Be-doped cubic BN (10^17.1 cm⁻³) grown at 1000 °C with an anion share of 0.1 by VASP (PBEsol) → acceptor level 0.174 eV
HfO2: the (−111) surface of monoclinic HfO2 with 2 F and 1 H added, structure 782706 by our DFT code (PBEsol) → energy from the start -0.51 eV
monoclinic thallium lead copper oxide TlPbCuO$_{2}$ [P2$_{1}$/m] by r2SCAN+rVV10 → theoretical least direct gap 1.64 eV
Ba2Sc2O5 [Ima2] by DFT-r2SCAN → formation energy -3.41 eV/atom
SnSe doped to 10^18.44 cm⁻³ with thallium and grown at 250 °C with the anion chemical potential a fraction 1 of the way from the anion-poor to the anion-rich limit by VASP (PBEsol with hybrid band edges) → log10 of the holes per cm³ 18.44
tetragonal Ti-Ir-Be compound TiIr$_{2}$Be$_{2}$ [I4/mmm] by DFT-r2SCAN → density 12.08 g/cm³, energy above competing phases 173 meV/atom, cohesive energy 5.93 eV/atom, states at Fermi level 0.07 per eV per atom
Σ5(310) Ir boundary containing Bi solute by VASP (PBEsol) → boundary energy -0.069 J/m², segregation energy -2.79 eV per solute, segregation energy of the least bound solute -2.79 eV, boundary expansion 1.28 Å
tetragonal La$_{3}$Si$_{6}$N$_{11}$ [P4bm] by DFT-r2SCAN → net magnetic moment 0.00 μB/atom
SiC: 4H-SiC with 1 Al and 2 C added, and 2 Si removed, in charge state −1, structure c8959f by our DFT code (PBEsol) → energy from the start -0.43 eV
(112) tetragonal lanthanum nickel silicide LaNiSi surface [I4$_{1}$md] by RPBE → adsorption energy of N by RPBE -0.99 eV
NV defect (q = −1) with one tin atom each in the side and back positions in zinc-blende SiC with 5.82% carbon-13, 1% silicon-29 and strain components of +1.2%, +0.6% and 0% by r2SCAN hyperfine tensors → nuclear memories per centre 0.854
nitrogen-doped SnS containing 10 mol% SnSe, with a dopant concentration of 10^18.55 cm⁻³, after growth in 10^−1.5 bar of hydrogen at 400 °C and anion share 1 followed by annealing at 400 °C by our DFT code (r2SCAN) (remark: hydrogen from H2 or its compound with the anion, whichever gives it the lower chemical potential; in holes, at the solubility limit) → log10 of the doping limit per cm³ 19.78
orthorhombic thorium zirconium iridium antimonide ThZr$_{2}$Ir$_{3}$Sb$_{3}$ [Imm2] by r2SCAN+D4 → theoretical band gap 1.45 eV
Ca3Ti2Ta2N8 [C2/m] by DFT-HSE06 → theoretical least direct gap 1.68 eV
TiC gate on 1.8 nm HfO$_{2}$ with a 0.7 nm SiO$_{2}$ interfacial layer, 3 N in the oxygen plane and 4 Hf in the plane of contact by our DFT code (PBE) → threshold voltage -0.406 V, effective work function 3.80 eV, work of separation 7.95 J/m²
orthorhombic MoY$_{2}$Te$_{3}$O$_{12}$ [Pnma] by r2SCAN+D4 → net magnetic moment 0.00 μB/atom
SnS doped to 10^19 cm⁻³ with sodium and grown at 400 °C with the anion chemical potential a fraction 1 of the way from the anion-poor to the anion-rich limit by VASP (PBEsol) → log10 of the holes per cm³ 19.44, supersaturation -0.346 eV
orthorhombic barium scandium gallium oxide Ba$_{2}$ScGaO$_{5}$ [Cmcm] by DFT-r2SCAN → net magnetic moment 0.00 μB/atom
ZnTe doped to 10^19.1 cm⁻³ with phosphorus and grown at 1000 °C with the anion chemical potential a fraction 0.2 of the way from the anion-poor to the anion-rich limit by our DFT code (r2SCAN) (remark: in holes, at the solubility limit) → log10 of the doping limit per cm³ 20.45
Pb2HgO2Cl2 [C2/m], (001) surface by HSE06, with the vacuum from r2SCAN+rVV10 → ionisation energy by HSE06 6.38 eV, electron affinity by HSE06 at the most stable face 3.25 eV
RbLaPt4 [P-3m1], (0001) surface by r2SCAN+rVV10 → work function 2.30 eV
monoclinic HgHF$_{13}$As$_{2}$ [P2$_{1}$/c] by DFT-r2SCAN → volume 13.7 Å³/atom
Cu with 0.35% Zr, 20 nm grains and Σ5(310) boundaries by PBE segregation energy in McLean's isotherm → solute left in the grains 0.000 at%
Si: silicon with 1 C and 2 Si added, in charge state +2, structure 97178e by our DFT code (PBEsol) → energy from the start 0.33 eV
hexagonal scandium aluminate [P6$_{3}$/mmc] by DFT-r2SCAN → volume 10.3 Å³/atom; vs expt.: ScAlO3 (Pnma): volume = 9.30 Å³/atom (283 K, diffraction)
orthorhombic cerium monosilicide [Cmcm] by DFT-PBE → net magnetic moment 0.00 μB/atom; vs expt.: CeSi (orthorhombic FeB-type, Pnma): saturation moment per atom = 0.875 μB (single crystal)
cubic tantalum iridium germanide TaIrGe [F$\bar{4}$3m] by DFT-HSE06 → theoretical least direct gap 2.47 eV
cubic thorium monoantimonide [Fm$\bar{3}$m] by DFT-PBE → net magnetic moment 0.00 μB/atom
tetragonal thallium zinc fluoride Tl$_{2}$ZnF$_{4}$ [I4/mmm] by DFT-r2SCAN → density 7.79 g/cm³, energy above competing phases -2 meV/atom, cohesive energy 3.53 eV/atom
monoclinic U$_{2}$SiAs [C2/m] by DFT-r2SCAN → volume 23.8 Å³/atom
H/Si$_{6}$/CH3 slab with electron doping of 12×10¹² cm⁻² by VASP (PBE, rigid bands) → Stark shift of the gap -105 meV, gate voltage 1.74 V, capacitance-equivalent thickness 1.86 nm
Ga4PSb3 on Ga3InAs4 at +2.5% strain, cation first by DFT-PBEsol → size of the barrier's strain 0.548 %